Computed values

When MoOS in F-43m (+5.4% shear strain between [001] and [110]) is calculated with DFT (PBE) (remark: without LO-TO splitting), the ω_max(Γ) is 391 cm-1.

When GaSc4Al2N7 in I4mm, tetragonal is calculated with PET-MAD-S 1.6 (machine-learned potential) (remark: without LO-TO splitting), the ω_max(Γ) is 796 cm-1.

When Ta3NbSe10 in P4mm, tetragonal is calculated with MACE-MPA-0 (machine-learned potential) (remark: without LO-TO splitting), the ω_max(Γ) is 277 cm-1.

When AuBiTe2 in P3m1, trigonal is calculated with PET-OMat-S (machine-learned potential) (remark: without LO-TO splitting), the ω_max(Γ) is 124 cm-1.

When dicobalt phosphide (Co2P) in Fm-3m, cubic ((001) biaxial strain, ε = +2.25%) is calculated with r2SCAN meta-GGA (remark: without LO-TO splitting), the ω_max(Γ) is 392 cm-1.

When cinnabar-type mercuric oxide ((0001) biaxial strain, ε = -1.5%) is calculated with PBE+D3(BJ) (remark: without LO-TO splitting), the ω_max(Γ) is 552 cm-1.

When Li4NiF7 in F-43m, cubic is calculated with DFT (PBE) (remark: without LO-TO splitting), the ω_max(Γ) is 674 cm-1.

We ran DFT (PBEsol) on ScZnInO4 in R3m, rhombohedral (-1.6% [11-20] uniaxial strain) (remark: without LO-TO splitting) and found that its ω_max(Γ) is 637 cm-1.

We ran SevenNet-l3i5 (machine-learned potential) on Hf2GeO6 in Immm, orthorhombic (remark: without LO-TO splitting) and found that its ω_max(Γ) is 660 cm-1.

When lithium tetrafluoroborate (LiBF4) in Cmcm, orthorhombic is calculated with r2SCAN meta-GGA (remark: without LO-TO splitting), the ω_max(Γ) is 1112 cm-1.

When Hf2TiSiO8 in I-4m2 (+3.6% shear strain between [110] and [001]) is calculated with DFT (PBEsol) (remark: without LO-TO splitting), the ω_max(Γ) is 963 cm-1.

When MgZnAl4O8 in F-43m, cubic is calculated with MACE-MPA-0 (machine-learned potential) (remark: without LO-TO splitting), the ω_max(Γ) is 727 cm-1.

As measured, ScN (Fm-3m) has a highest zone-centre phonon of 340.7 cm⁻¹ (film, spectroscopic ellipsometry). We ran DFT (PBEsol) on rocksalt scandium nitride in Fm-3m, cubic (-3% (001) biaxial strain, out-of-plane dimension fixed) (remark: without LO-TO splitting) and found that its ω_max(Γ) is 398 cm-1.

We ran rVV10 on HfPdS4 in P2/m, monoclinic (remark: without LO-TO splitting) and found that its ω_max(Γ) is 327 cm-1.

When B2 PtAl in Pm-3m, cubic is calculated with PW91 (remark: without LO-TO splitting), the ω_max(Γ) is 204 cm-1.

Experiment gives unstrained CdSe (zincblende, F-43m) a zone-centre TO phonon of 169 cm⁻¹ (300 K). When CdSe in F-43m (on the lattice of CdS) is calculated with DFT (PBEsol) (remark: without LO-TO splitting), the ω_max(Γ) is 210 cm-1.

When Al4Se3S in P3m1 (-3% biaxial strain in the (0001) plane) is calculated with PBE+D3(BJ) (remark: without LO-TO splitting), the ω_max(Γ) is 488 cm-1.

Measurements on CdS (F-43m) find a highest zone-centre phonon of 246 cm⁻¹ (film, 4.1 nm, 100 K, in situ resonant Raman). We ran PET-OMAD-S (machine-learned potential) on NaCl-type cadmium sulfide (remark: without LO-TO splitting) and found that its ω_max(Γ) is 146 cm-1.

When LaGaSc2O6 in R3, rhombohedral is calculated with DFT (PBE) (remark: without LO-TO splitting), the ω_max(Γ) is 637 cm-1.

We ran MACE-MPA-0 (machine-learned potential) on ScIn2BN4 in C2/m, monoclinic (remark: without LO-TO splitting) and found that its ω_max(Γ) is 644 cm-1.

We ran DFT (PBEsol) on hafnium titanate (HfTiO4) in I-4m2, tetragonal (remark: without LO-TO splitting) and found that its ω_max(Γ) is 683 cm-1.

When Y2MnFeO6 in P4/mmm, tetragonal is calculated with CHGNet 0.3.0 (machine-learned potential) (remark: without LO-TO splitting), the ω_max(Γ) is 780 cm-1.

We ran PBE+D3(BJ) on NbPtS2Se2 in P2/m, monoclinic (remark: without LO-TO splitting) and found that its ω_max(Γ) is 317 cm-1.

When KBiO2 in P63/mmc, hexagonal is calculated with SevenNet-l3i5 (machine-learned potential) (remark: without LO-TO splitting), the ω_max(Γ) is 410 cm-1.